{"compound": "Rb2NiP2", "space_group": "Cmcm", "method": "r2SCAN+rVV10", "magnetization M [μB per atom]": 0.1}
{"compound": "La₃WN₅", "space_group": "No. 38", "method": "r²SCAN", "magnetization M [μB per atom]": 0.0}
{"compound": "Gd₂BeO₄", "space_group": "No. 36", "method": "r²SCAN", "magnetization M [μB per atom]": 0.0}
{"compound": "beryllium tetraboride", "space_group": "No. 62", "method": "GGA-PBE", "magnetization M [μB per atom]": 0.0}
{"compound": "BBO", "space_group": "No. 14", "method": "r²SCAN", "magnetization M [μB per atom]": 0.0}
{"compound": "Ag₂BaGeTe₄", "space_group": "No. 23", "method": "r2SCAN+rVV10", "magnetization M [μB per atom]": 0.0}
{"compound": "LuYCl₆", "space_group": "No. 5", "method": "r2SCAN+rVV10", "magnetization M [μB per atom]": 0.0}
{"compound": "Sr2MnReO6", "space_group": "R-3", "method": "r2SCAN+U", "magnetization M [μB per atom]": 0.4, "lab value": "Sr2MnReO6 (double perovskite, P21/c): saturation moment per atom 0.28 μB (4.2 K, at 5 T)"}
{"compound": "Nb₅Pd₄P₄", "space_group": "No. 87", "method": "r²SCAN", "magnetization M [μB per atom]": 0.0}
{"compound": "iron palladium", "space_group": "No. 166", "method": "r²SCAN", "magnetization M [μB per atom]": 1.7, "lab value": "Fe0.5Pd0.5 (alloy, Fm-3m): saturation moment per atom 1.604 μB"}
{"compound": "delafossite silver aluminate", "space_group": "No. 166", "method": "r²SCAN", "magnetization M [μB per atom]": 0.0}
{"compound": "LuAsSe", "space_group": "No. 129", "method": "r²SCAN", "magnetization M [μB per atom]": 0.0}
{"compound": "FeScAs₂O₈", "space_group": "No. 10", "method": "r2SCAN+U", "magnetization M [μB per atom]": 0.0}
{"compound": "RbBi3O4Cl2", "space_group": "Amm2", "method": "r²SCAN", "magnetization M [μB per atom]": 0.0}
{"compound": "Sr₃Ca₃P₄", "space_group": "No. 156", "method": "LAK", "magnetization M [μB per atom]": 0.0}
{"compound": "β-sodium manganese dioxide", "method": "r2SCAN+U", "magnetization M [μB per atom]": 0.0}
{"compound": "Sr₅In₃", "space_group": "No. 140", "method": "r2SCAN+rVV10", "magnetization M [μB per atom]": 0.0}
{"compound": "NaB3O5", "space_group": "P21", "method": "r²SCAN", "magnetization M [μB per atom]": 0.0}
{"compound": "La₂Co₃", "space_group": "No. 164", "method": "GGA-PBE", "magnetization M [μB per atom]": 0.6}
{"compound": "Rb₂Y₈Se₉", "space_group": "No. 166", "method": "r²SCAN", "magnetization M [μB per atom]": 0.0}
{"compound": "carbon tetrachloride", "space_group": "No. 63", "method": "r2SCAN+D4", "magnetization M [μB per atom]": 0.0}
{"compound": "Na₂Mg₃Pb₂", "space_group": "No. 72", "method": "r²SCAN", "magnetization M [μB per atom]": 0.0}
{"compound": "Cu₃SbS₃", "space_group": "No. 161", "method": "HSE", "magnetization M [μB per atom]": 0.0}
{"compound": "LiScCl₂", "space_group": "No. 194", "method": "r²SCAN", "magnetization M [μB per atom]": 0.0}
{"compound": "Th₂TaReN₆", "space_group": "No. 14", "method": "r²SCAN", "magnetization M [μB per atom]": 0.0}
{"compound": "CaMgO2", "space_group": "R-3m", "method": "r2SCAN+rVV10", "magnetization M [μB per atom]": 0.0}
{"compound": "FeCr(BO3)2", "space_group": "P21/c", "method": "r2SCAN+rVV10", "magnetization M [μB per atom]": 0.0}
{"compound": "copper diselenite", "space_group": "No. 15", "method": "r2SCAN+rVV10", "magnetization M [μB per atom]": 0.0}
{"compound": "AlSi3As", "space_group": "Cc", "method": "HSEsol", "magnetization M [μB per atom]": 0.0}
{"compound": "Li₂GaCrO₄", "space_group": "No. 13", "method": "r2SCAN+U", "magnetization M [μB per atom]": 0.0}
{"compound": "orthorhombic CrVO4", "space_group": "Cmcm", "method": "r2SCAN+U", "magnetization M [μB per atom]": 0.0}
{"compound": "Mn₅Pd₁₄", "space_group": "No. 12", "method": "GGA-PBE", "magnetization M [μB per atom]": 0.0}